Calculated properties

r²SCAN predicts that NaLiMoO4 (space group I-4) has a ΔEf of -2.3 eV atom⁻¹.

vdW-DF-C09 gives rock-salt indium phosphide (space group Fm-3m) (pressure: 1 GPa) an average DOS within approximately ±0.2 eV of the Fermi level of 0.558 states/eV per atom, an average electron speed at the Fermi level of 7.407 10⁵ m/s, an arithmetic mean of the Voigt and Reuss shear moduli of 38.54 GPa, a Young's modulus E in the Hill approximation of 99.92 GPa, a stiffness matrix element C11 of 170.8 GPa and a stiffness matrix element C12 of 37.32 GPa. When InP (F-43m) at ambient pressure is measured, the shear modulus is 34 GPa and the Young's modulus is 86 GPa.

r²SCAN gives Mg3ZnGe2Si2O12 (space group P1) a CBM effective mass of 0.42 m_0.

GGA-PBEsol predicts that MoAg4 (space group I4/m) (on the lattice of MoPd4) has an average DOS within approximately ±0.2 eV of the Fermi level of 1.098 states/eV per atom.

DFT-LDA predicts that LaMnNP (space group P4/nmm) ((001) biaxial strain, ε = +1.5%) (remark: doubtful) has a volume per atom of 14 Å³ per atom.

DFT-LDA gives Ta2HfS4Te2 (space group P3m1) an average DOS within approximately ±0.2 eV of the Fermi level of 0.904 states/eV per atom.

GGA-PBE gives Mn5CuBi3 (space group P63/mcm) a ΔEf of 0.4 eV atom⁻¹.

r²SCAN gives SrRhNiBiSb (space group P4/nmm) (+6.75% [100]/[001] shear strain) (remark: doubtful) an E_strained − E_unstrained of 9.956 meV atom⁻¹.

HSE06+D3 gives C12H12N2Te2 (space group P-1) (pressure: 1.5 GPa) a volume per atom of 10 Å³ per atom. When C12H12N2Te2 (P-1) at ambient pressure is measured, the volume is 11.63 Å³/atom (93 K, diffraction).

r²SCAN predicts that orthorhombic strontium zirconate (space group Pnma) (ε_[100] = +1.2%, uniaxial) has an E_strained − E_unstrained of 1.336 meV atom⁻¹ and a longitudinal stress in uniaxial tension (+) or compression (−) of 2.577 GPa.

HISS predicts that CoRh6Au (space group P4/mmm) (remark: not the ground state) has an average DOS within approximately ±0.4 eV of the Fermi level of 0.739 states/eV per atom, an electron spin polarization in an energy window around EF of -4.25 % and a largest local magnetic moment (spin contribution) of 2.575 μ_B.

RPA@r2SCAN gives palladium monotelluride (space group F-43m) a ΔEf of 0.0 eV atom⁻¹. Experimentally, PdTe (kotulskite, P63/mmc) has a formation enthalpy of -37.7 kJ/mol (298.15 K).

GGA-PBEsol gives MoAg7 (space group I4/mmm) (remark: not the ground state) a θD^el of 240.9 K.

DFT-LDA gives Mg2Sn5S5Se2 (space group R3m) ((10-10) in-plane biaxial strain of -2.4%, no out-of-plane cell relaxation) an average DOS within approximately ±0.4 eV of the Fermi level of 0.070 states/eV per atom.

GGA-PBEsol gives Hf6AlGaN2 (space group Amm2) (ε_[001] = +0.8%, uniaxial) a calculated energy gap of 0.0 eV.

TASK predicts that Sr2SnGeP4 (space group I-4) has a harmonic average of the effective mass of holes over crystal directions of 0.440 m_0.

GGA-PBEsol gives HfAu4Zn (space group F-43m) a volume per atom of 18 Å³ per atom.

PET-OMat-S (machine-learned potential) gives Lu3TiSn2N2 (space group P3m1) a stiffness matrix element C44 of 72.44 GPa, a Poisson's ratio (Voigt–Reuss–Hill average) of 0.236, a longitudinal sound velocity vl (polycrystalline) of 4.486 km/s, a transverse sound velocity vt of the polycrystalline aggregate of 2.638 km/s and a θD^el of 332.4 K.

optB86b-vdW gives NbPt3S3Se5 (space group P3m1) (remark: doubtful: it includes the strain energy of another functional's geometry) a ΔEf of -0.5 eV atom⁻¹.

HSE gives CrNi3Te4 (space group R3m) (120° spin spiral) a largest local magnetic moment (spin contribution) of 2.888 μ_B.

PET-MAD-S 1.6 (machine-learned potential) predicts that Zr3TiV2Ge4 (space group Amm2) (remark: without LO-TO splitting) has a maximum zone-center phonon frequency (no LO-TO splitting) of 293 cm^-1.

PET-OMat-S (machine-learned potential) gives Hf2In2C (space group R-3m) ((0001) in-plane biaxial strain of +3%, no out-of-plane cell relaxation) an E_strained − E_unstrained of 25.68 meV atom⁻¹ and an average in-plane stress (tensile positive) of 6.534 GPa.

r²SCAN predicts that Sc7Ge2Te2 (space group Imm2) (ε_[001] = -0.75%, uniaxial) has an a-axis lattice constant of 4.010 Å, a lattice parameter b of 13.94 Å, a lattice parameter c of 8.816 Å, a theoretical density of 4.819 g/cm^3, a mean nearest-neighbour (NN) spacing of 2.798 Å and a d_min(Te–first shell) of 2.860 Å.

HSE gives Zr2PdMn3Al2 (space group P3m1) (spin polarisation off) a calculated energy gap of 0.0 eV.